r²SCAN+D4 gives Rb<sub>3</sub>K<sub>3</sub>Hg<sub>3</sub>Te<sub>2</sub>Se in Imm2 a mean clamped-ion dielectric constant of 5.666 and a polarization-averaged long-wavelength refractive index of 2.380.

r2SCAN meta-GGA predicts that HfNbV<sub>4</sub> in F-43m has a lowest zone-center optical phonon frequency (negative if imaginary) of 110.0 1/cm.

HSE06 hybrid DFT gives Ga<sub>2</sub>SSe<sub>2</sub> in Imm2 (ε<sub>biax</sub> = +2% in the (001) plane) a calculated bandgap energy of 2.4 eV.

AM05 predicts that TaV<sub>2</sub>C<sub>2</sub> in R-3m has a density of states within about 0.2 eV of the Fermi energy of 0.524 states/eV per atom.

HSE12s predicts that FeCd<sub>2</sub>Ag in P4/mmm (under biaxial strain of +3% in the (001) plane, other dimensions fixed) has a calculated bandgap energy of 0.0 eV.

HSE06 hybrid DFT predicts that CdSc<sub>4</sub>Zr in P4/mmm has a calculated bandgap energy of 0.0 eV.

HSE06+D3 gives α-O in C2/m (at 3 GPa) a calculated bandgap energy of 3.6 eV.

MGGAC predicts that CsNaOsO<sub>4</sub> in I-4 (ε<sub>biax</sub> = -0.5% in the (100) plane) has a calculated bandgap energy of 1.7 eV.

HSE06+D3 predicts that SiSeS in P2/m has a ρ of 3.845 g/cm^3, a mean NN distance of 2.342 Å, an average distance from S to its 3 nearest neighbors of 2.312 Å and an average distance from Se to its 3 nearest neighbors of 2.420 Å. As measured, SiSeS (phase not stated) has a density of 2.67 g/cm³ (orthorhombic, shock-synthesised, X-ray density).

DFT (PBEsol) predicts that Ru<sub>5</sub>Ir in P-62m has a mean atomic volume of 13 Å^3/atom.

r²SCAN+D3(BJ)-ATM predicts that Rb<sub>2</sub>NbO<sub>3</sub>F in I4mm has a mean clamped-ion dielectric constant of 3.532, a polarization-averaged long-wavelength refractive index of 1.879 and a linear birefringence (e-ray index minus o-ray index) of -0.303.

PET-OMat-S (machine-learned potential) gives InAl<sub>2</sub>NP<sub>2</sub> in Imm2 a mean atomic volume of 19 Å^3/atom.

r²SCAN+D4 gives MgZnCdO<sub>3</sub> in P1 an average electron effective mass of 0.24 m₀.

DFT (PBEsol) predicts that Li<sub>2</sub>MgGeTe<sub>4</sub> in I-4 (under biaxial strain of +2% in the (001) plane, other dimensions fixed) (remark: without LO-TO splitting) has a maximum zone-center phonon frequency (no LO-TO splitting) of 316 1/cm.

HSE06@PBE predicts that vacancy-ordered double perovskite Cs<sub>2</sub>PtBr<sub>6</sub> has a calculated E<sub>g</sub> (direct) of 2.396 eV. As measured, it has an optical gap of 1.88 eV (powder).

DFT (PBEsol) predicts that MgBeGe2Sb4 in I-4 has an elastic stiffness coefficient c<sub>44</sub> of 30.91 GPa, a polycrystalline Poisson's ratio ν (Hill average) of 0.289, a v<sub>L</sub> (polycrystal) of 4.078 km/s, a transverse elastic wave velocity in the polycrystal of 2.221 km/s and a θ<sub>D</sub>^el of 243.1 K.